According to HSE06@PBE, orthorhombic Zn$_{3}$CdTe$_{2}$Se$_{2}$ in Cmm2 has a theoretical band gap E$_{g}$ of 1.6 eV. At the DFT-PBEsol level, a two-dimensional crystal of BP shows a theoretical band gap E$_{g}$ of 0.9 eV. At the DFT-PBEsol level, the orthorhombic Ge$_{2}$SiC (100) surface in Pmn2$_{1}$ (film thickness 9.3 Å) shows a theoretical band gap E$_{g}$ of 0.0 eV. In experiments on bulk Sr2NiWO6 (I4/m), the band gap is 3.3 eV (powder, UV-vis diffuse reflectance). At the hybrid DFT (HSE06) level, the (100) surface of Sr2NiWO6 in I4/m (11.2 Å film) (remark: not the ground state) shows a theoretical band gap E$_{g}$ of 2.9 eV. At the hybrid DFT (HSE06) level, a (100) slab of RbAuS (around 10 angstroms thick, outermost gold swapped out for thallium) shows a theoretical band gap E$_{g}$ of 0.8 eV. According to DFT (r2SCAN), rhombohedral Ti$_{3}$SnO$_{8}$ in R$\bar{3}$ has a theoretical band gap E$_{g}$ of 2.0 eV. According to HSE06@PBE, the (10-10) surface of PbZnSSe in P63mc (10.2 Å film) has a theoretical band gap E$_{g}$ of 1.9 eV. In the lab, bulk WMoC2 (hexagonal, P-6m2) shows a band gap of 0 eV (a metal, no gap). According to DFT-PBEsol, the (11-20) surface of WMoC2 in P-6m2 (4.3 Å film) has a theoretical band gap E$_{g}$ of 0.0 eV.